DFT results

At the r2SCAN+rVV10 level, substitutional Cr on the vanadium site (next to 2 Ru and 6 V) in V8Ru (space group I4/mmm, no. 139) (1 in 24) shows a substitutional energy of 0.39 eV.

According to r2SCAN, Cs2Na3Br5 (space group C2/m, no. 12) has a calculated band-gap energy of 4.66 eV.

At the r2SCAN+rVV10 level, substitutional Ga on the Sn site in Sr4SnO6 (space group R-3c, no. 167) (1 in 4) shows a total magnetic moment per cell of 1 Bohr magnetons and a maximum local spin moment of 0.131 Bohr magnetons.

According to r2SCAN, Cu substituting for Ni in NiC2O4 (space group P21/c) (1 in 4) (remark: not the ground state; doubtful: two programs disagree under PBEsol) has a total magnetic moment per cell of 5 Bohr magnetons.

According to HSE06, TiSi3O8 (space group P3m1, no. 156) has a volumetric mass density of 1.947 g/cm^3, a mean nearest-neighbour distance of 1.621 Å, a lattice parameter a of 5.355 Å, a unit-cell edge length c of 8.931 Å, an average distance between Si and its 4 nearest neighbours of 1.613 Å and an average distance between Ti and its 4 nearest neighbours of 1.774 Å.

According to r2SCAN, zinc silicate-II has a lattice parameter a of 7.013 Å and a unit-cell edge length c of 6.442 Å. When it is measured, a = 7.007, c = 6.464 Å (diffraction structure refinement).

According to HSE06, the copper germanide (100) surface (space group I4/mmm, no. 139) (11.0 Å film) (remark: doubtful) has an electronic density of states near the Fermi level (within about 0.2 eV) of 0.203 states/eV per atom.

According to r2SCAN, the Ir2CoZn (110) surface (space group P4mm, no. 99) (5.7 Å film) has an electronic density of states near the Fermi level (within about 0.2 eV) of 0.777 states/eV per atom, a spin polarization around the Fermi energy of -0.82 % and a maximum local spin moment of 1.914 Bohr magnetons.

At the r2SCAN level, a neutral O monovacancy (site 6 of 8) in CdSn6ZnO8 (space group Pm, no. 6) (32-atom cell, from the pure elements) (remark: doubtful: it includes the strain energy of another functional's geometry) shows a formation energy of 3.01 eV.

According to MS-B86bl, the (10-10) surface of Mg2Ge (space group P-62m) (12.3 Å film) has a workfunction of 3.52 eV.

At the r2SCAN level, Zr2Ti3RuN6 (space group C2/m, no. 12) shows a lattice parameter a of 5.346 Å, a lattice parameter b of 9.243 Å, a unit-cell edge length c of 5.382 Å, a volumetric mass density of 6.756 g/cm^3, a mean nearest-neighbour distance of 2.127 Å and a conventional unit cell angle β of 109.1 degrees.

According to r2SCAN, Zn substituting for Bi in Fr2AgBiCl6 (space group Fm-3m) (1 in 4) (remark: doubtful: a reported test of magnetic order or of stability may not show what is said of it) has a mean dopant-site bond length (CN = 6) of 2.524 Å.

According to r2SCAN+rVV10, CrSeI (space group P2_1/m, no. 11) has a ΔEf of -0.86 eV per atom.

At the AM05 level, a neutral Pd interstitial in CaPd4Al6 (space group P-6m2) (33-atom cell, from the pure elements) (remark: doubtful: it includes the strain energy of another functional's geometry) shows a formation energy of 0.22 eV.

According to HISS, the Cd3Hg2S2Te3 (11-20) surface (space group R3m, no. 160) (4.4 Å film) has an EA of 3.42 eV.

According to HSE06, substitutional C on the N site (next to 6 Sc) in Sc3InN4 (space group Pm-3m, no. 221) (6.25% C) (remark: doubtful) has a total magnetic moment per cell of 0.253 Bohr magnetons and a maximum local spin moment of 0.020 Bohr magnetons.